Calculated properties

1. In2TeS, sheet: DFT (r2SCAN) (remark: doubtful) ionization potential (IP) 5.85 eV
2. 2H-gallium(III) phosphide (11-20) surface, 3.8 Å film: PBEsol+D3(BJ) ionization potential (IP) 5.85 eV [lab value: GaP (F-43m): ionisation energy 6.01 eV]
3. hexagonal aluminum monoxycarbide (11-20) surface in P-6m2, 8.6 Å film: optB88-vdW ionization potential (IP) 5.34 eV
4. tetragonal BNbO4 (110) surface in I41/amd, 8.9 Å film: HSE06@PBE ionization potential (IP) 9.12 eV
5. rhombohedral zinc germanium nitride (11-20) surface in R3m, 4.8 Å film: DFT-PBEsol ionization potential (IP) 5.65 eV
6. monoclinic ordered As2S1.5Se1.5 in Cm, ultrathin sheet, 1 layer: r2SCAN+rVV10 (remark: doubtful) ionization potential (IP) 5.39 eV
7. LiGaO2 in P4/mmm, (110) surface, 8.5 Å film: RPBE+D3 ionization potential (IP) 5.55 eV
8. zinc-blende cadmium telluride (110) surface, 11.7 Å film: vdW-DF-C09 ionization potential (IP) 5.20 eV [lab value: ionisation energy 5.8 eV ((110) face)]
9. monoclinic PtSSe in P21/m, ultrathin sheet, 3 layers: PBE+rVV10L ionization potential (IP) 5.02 eV
10. rhombohedral TiPbBr6 in R3, ultrathin sheet, 1 layer: rSCAN ionization potential (IP) 7.12 eV
11. rock-salt lead(II) selenide (001) surface in Fm-3m, 15.4 Å film: revPBE ionization potential (IP) 4.31 eV
12. hexagonal germanium oxide (0001) surface, 5.8 Å film: HSE06@PBE ionization potential (IP) 9.60 eV